Computed values

Q: What does PBEsol give for BeCdSe2 (No. 122) (remark: without LO-TO splitting)?
A: The top optical phonon is 501 cm-1.

Q: What does HSE06 give for Be2Cd2ZnTe5 (No. 160) (remark: without LO-TO splitting)?
A: The top optical phonon is 484 cm-1.

Q: What does r2SCAN give for PbSi5 (No. 12) (ε_biax = +2.4% in the (001) plane, all other strains zero) (remark: without LO-TO splitting)?
A: The top optical phonon is 479 cm-1.

Task: estimate the WC result for HfAuCuZn (F-43m) (remark: without LO-TO splitting).
Answer: top optical phonon 169 cm-1

Q: What does GAM give for B3N2P (No. 119) (remark: without LO-TO splitting)?
A: The top optical phonon is 1043 cm-1.

Task: estimate the PET-MAD-S 1.6 (machine-learned potential) result for KInSe (No. 63) (remark: without LO-TO splitting).
Answer: top optical phonon 189 cm-1

Task: estimate the PBEsol result for InGaAl3Sb5 (Imm2) (remark: without LO-TO splitting).
Answer: top optical phonon 327 cm-1

Q: What does HSE06 give for ramsdellite TiO2 (P = 20 GPa) (remark: without LO-TO splitting)?
A: The top optical phonon is 879 cm-1.
Experimentally, TiO2 (rutile, P42/mnm) at ambient pressure has a highest zone-centre phonon of 24.78 THz (B2g mode, Raman scattering).

Q: What does rVV10 give for NbPt2SSe5 (No. 156) (remark: without LO-TO splitting)?
A: The top optical phonon is 302 cm-1.

Task: estimate the r2SCAN result for Sc2Ru4BCSi2 (Amm2) (on the lattice of Sc2Co4BCSi2) (remark: without LO-TO splitting).
Answer: top optical phonon 779 cm-1

Task: estimate the rVV10 result for Sb2Te (No. 129) (remark: without LO-TO splitting).
Answer: top optical phonon 127 cm-1
When Sb2Te (P-3m1) is measured, the highest zone-centre phonon is 162 cm⁻¹ (film, Raman at room temperature).

Task: estimate the HSE06 result for PdNi2InSb (No. 156) (remark: without LO-TO splitting).
Answer: top optical phonon 272 cm-1

Q: What does PBEsol give for TiPd2O6 (P-31m) (remark: without LO-TO splitting)?
A: The top optical phonon is 702 cm-1.

Q: What does r2SCAN give for ordered Zn0.2Hg0.8Se (No. 82) (remark: without LO-TO splitting)?
A: The top optical phonon is 199 cm-1.

Q: What does HSE12s give for In (No. 166) (remark: without LO-TO splitting)?
A: The top optical phonon is 186 cm-1.

Task: estimate the SevenNet-l3i5 (machine-learned potential) result for PrSeF (No. 129) (lattice parameters set to PrSF values) (remark: without LO-TO splitting).
Answer: top optical phonon 318 cm-1

Q: What does PBEsol give for ZnAlB4 (No. 191) (remark: without LO-TO splitting)?
A: The top optical phonon is 947 cm-1.

Q: What does r2SCAN+rVV10 give for TiPt2Se4Te2 (P-3m1) (remark: without LO-TO splitting)?
A: The top optical phonon is 276 cm-1.

Q: What does rVV10 give for Bi3AlSe6 (No. 160) (remark: without LO-TO splitting)?
A: The top optical phonon is 278 cm-1.

Q: What does PBEsol give for Ti3GaAl2 (Cmmm) (remark: without LO-TO splitting)?
A: The top optical phonon is 330 cm-1.

Task: estimate the HSE06 result for ordered Mg0.2Cd0.8O (No. 82) (uniaxially strained by -2.25% along [001]) (remark: without LO-TO splitting).
Answer: top optical phonon 509 cm-1

Task: estimate the PET-OMAD-S (machine-learned potential) result for HfNbZnIn (P4mm) (remark: without LO-TO splitting).
Answer: top optical phonon 227 cm-1

Q: What does HSE06 give for BaCoIn3 (No. 221) (remark: without LO-TO splitting)?
A: The top optical phonon is 255 cm-1.

Task: estimate the PET-MAD-S 1.6 (machine-learned potential) result for BeCd3Se4 (No. 121) (remark: without LO-TO splitting).
Answer: top optical phonon 450 cm-1

Q: What does r2SCAN give for Sc6InGaN8 (No. 160) (remark: without LO-TO splitting)?
A: The top optical phonon is 671 cm-1.

Task: estimate the EAM (force field) result for ZrTiAg (No. 107) (remark: without LO-TO splitting).
Answer: top optical phonon 222 cm-1

Task: estimate the PBEsol result for rhombohedral perovskite KNbO3 (uniaxially strained by +1.5% along [11-20]) (remark: without LO-TO splitting).
Answer: top optical phonon 575 cm-1
Measurements on unstrained KNbO3 (R3m) find a highest zone-centre phonon of 600 cm⁻¹ (A1(TO) frequency).

Q: What does PET-MAD-S 1.6 (machine-learned potential) give for HgNi (Pm-3m) (-0.75% biaxial strain in the (001) plane) (remark: without LO-TO splitting)?
A: The top optical phonon is 178 cm-1.

Q: What does SevenNet-l3i5 (machine-learned potential) give for TiNb2CN2 (No. 8) (remark: without LO-TO splitting)?
A: The top optical phonon is 596 cm-1.

Q: What does r2SCAN give for AgMg2InO4 (No. 121) (remark: without LO-TO splitting)?
A: The top optical phonon is 583 cm-1.

Q: What does SevenNet-0 (machine-learned potential) give for CaMgO2 (No. 152) (remark: without LO-TO splitting)?
A: The top optical phonon is 603 cm-1.

Q: What does r2SCAN give for ordered Zn0.5Hg0.5Te (No. 156) (remark: without LO-TO splitting)?
A: The top optical phonon is 169 cm-1.